Computed values

- ordered In0.5Al0.5N (No. 122): r²SCAN+rVV10 volume 12.6 Å³/atom
- HfAsS (No. 71): r²SCAN+rVV10 volume 18.7 Å³/atom
- monoclinic gadolinium molybdate: r²SCAN+U volume 13.8 Å³/atom [lab value: volume = 13.74 Å³/atom (300 K, diffraction)]
- NdMnIrSi2 (No. 119): r2SCAN volume 17.1 Å³/atom
- Sr4ZrRu3O12 (No. 12): r2SCAN volume 13.2 Å³/atom
- Sr2CuSi (No. 160): r²SCAN+rVV10 volume 31.4 Å³/atom
- Ta10Al6B (No. 162): r2SCAN volume 16.3 Å³/atom
- Zr2NbC2 (No. 12): r2SCAN volume 14.9 Å³/atom
- TiV2O6 (Cm): HSE06 volume 10.8 Å³/atom
- Ni5P4 (P63mc): r2SCAN volume 11.9 Å³/atom [lab value: volume = 12.20 Å³/atom (293 K, diffraction)]
- FePtSb4 (No. 10): r2SCAN volume 22.3 Å³/atom
- Ca4Zr3TiO12 (No. 2): HSE06 volume 12.4 Å³/atom
- KMgSb (No. 194): r²SCAN+rVV10 volume 33.8 Å³/atom [lab value: KMgSb (P4/nmm): volume = 31.65 Å³/atom (diffraction)]
- Sr2Cu2HfS5 (C2/m): r2SCAN volume 20.6 Å³/atom
- CrCu63 (No. 225), no spin: r2SCAN volume 11.5 Å³/atom
- Gd4Ga2O9 (P21/c): r2SCAN volume 14.5 Å³/atom